Simulation summary

According to LDA, a nanosheet of Bi$_{4}$S$_{3}$Se$_{3}$ [Pm] (1 layer thick) (remark: doubtful: it includes the strain energy of another functional's geometry) has an enthalpy of formation of -0.3 eV per atom.
At the GGA-PBEsol level, neutral antisite Al on the P sublattice (AlP) (site 1 of 2) in Al$_{2}$AsP [P3m1] (32-atom host supercell, chemical potentials taken from the elemental phases) (remark: doubtful: it includes the strain energy of another functional's geometry) shows a formation energy of 4.3 eV.
According to GGA-PBEsol, Pb$_{2}$CGe(11$\bar{2}$0) surface [R3m] (6.2 Å thick) (remark: doubtful: it includes the strain energy of another functional's geometry) has an E$_{surf}$ of -0.2 J m-2.
According to GGA-PBEsol, Al substituting for Ge in WGeSi [I4mm] (11.1% Al) (remark: doubtful: the average over energy may be far from the value at the Fermi level itself, and can even change the other way) has a DOS within ~0.4 eV of E$_{F}$ of 0.208 states/eV per atom.
According to GGA-PBEsol, the (11-20) surface of Nb4C3 [R-3m] (4.7 Å film) has a DOS within ~0.2 eV of E$_{F}$ of 0.805 states/eV per atom.
According to PBE+D3(BJ), a nanosheet of TaS$_{2}$ [R$\bar{3}$m] (4L) has a cleavage energy E$_{cl}$ of 0.6 J m-2.
At the PBE+U level, Li$_{2}$CrF$_{6}$(100) surface [P4$_{2}$/mnm] (4.6 Å thick) shows a calculated energy gap of 0.5 eV.
At the r²SCAN level, a sheet of Mo2S3Se [Cm] (1 layer) (remark: doubtful) shows an E$_{vac}$ − E$_{CBM}$ of 4.1 eV.
At the GGA-PBE level, neutral antisite Se on the Sn sublattice (SeSn) in TaSnSe$_{4}$ [P$\bar{3}$m1] (24-site supercell) shows a DOS within ~0.4 eV of E$_{F}$ of 0.315 states/eV per atom.
At the B3LYP level, Mg$_{4}$ZnCdO$_{6}$ [Pm] shows a calculated maximum bandgap in the neighbourhood of the Fermi energy of 4.581 eV and a calculated E$_{LUMO}$ − E$_{HOMO}$ of 4.581 eV.
According to PET-OMat-S (machine-learned potential), the (010) surface of YPb2VO6 [Amm2] (9.3 Å film) has an E$_{surf}$ of 0.6 J m-2.
At the GGA-PBEsol level, M'-type YTaO$_{4}$(010) surface (5.4 Å thick) shows an E$_{vac}$ − E$_{VBM}$ of 7.7 eV.
According to PBEsol+D3(BJ), Cs3Mg3Br5Cl4 [P-1] has an enthalpy of formation of -2.2 eV per atom.
At the RPBE+D3 level, Al substituting for Ge (site 3 of 3) in Ge3Si3N8 [Pm] (16.7% Al) (remark: doubtful: the moment doesn't fit the electron count, so bands are partly filled on this k-mesh) shows a total magnetization of the cell of 0.709 Bohr magnetons and a maximum spin magnetic moment on a single atom of 0.089 Bohr magnetons.
At the rVV10 level, a nanosheet of C [Fmmm] (5L) shows a workfunction of 4.3 eV. Experiment gives C (graphene monolayer, P63/mmc) a work function of 4.4 eV (monolayer, UPS).
According to LDA, TiTaNbC$_{3}$(11$\bar{2}$0) surface [P3m1] (6.2 Å thick) has a ⟨d$_{NN}$⟩ of 2.071 angstrom, a height difference between the highest and lowest nuclei in the film of 4.691 angstrom and a shortest interatomic distance d$_{min}$ of 2.014 angstrom.
At the GGA-PBEsol level, a P-on-Se substitution (PSe) (site 2 of 2) in SnGe$_{4}$Se$_{2}$Te$_{3}$ [Cm] (1 out of 6) (remark: doubtful) shows a substitution energy of 0.7 eV.
At the PBE+D3 level, the (110) face of hawleyite (CdS) (14.5 Å thick) shows an E$_{vac}$ − E$_{VBM}$ of 6.0 eV. When CdS (phase not stated) is measured, the ionisation energy is 6.7 eV (single crystal, (110) face, 1x1 surface).
According to GGA-PBEsol, GeSiN$_{2}$O(001) surface [P2$_{1}$] (9.6 Å thick) has an E$_{vac}$ − E$_{VBM}$ of 6.5 eV.
At the PET-MAD-S 1.6 (machine-learned potential) level, Nb$_{2}$AsN [Pc] shows a B$_{0}$ of 141 GPa.
According to r²SCAN, the (110) surface of zinc-blende HgSe [F-43m] (17.4 Å film) has a ⟨d$_{NN}$⟩ of 2.611 angstrom, a height difference between the highest and lowest nuclei in the film of 15.70 angstrom and a shortest interatomic distance d$_{min}$ of 2.604 angstrom.
According to GGA-PBEsol, TaNbC$_{2}$(11$\bar{2}$0) surface [R$\bar{3}$m] (9.4 Å thick) has an E$_{surf}$ of 3.5 J m-2.
At the LDA level, a neutral Si vacancy (VSi) (next to 1 Co, 4 Ni and 4 Ti) in TiCoNi$_{2}$Si$_{2}$ [Pmc2$_{1}$] (24-site supercell) shows a DOS within ~0.4 eV of E$_{F}$ of 0.809 states/eV per atom.
According to GFN1-xTB (tight binding), SiGeC$_{2}$ [P$\bar{4}$m2] has a B$_{0}$ of 184 GPa.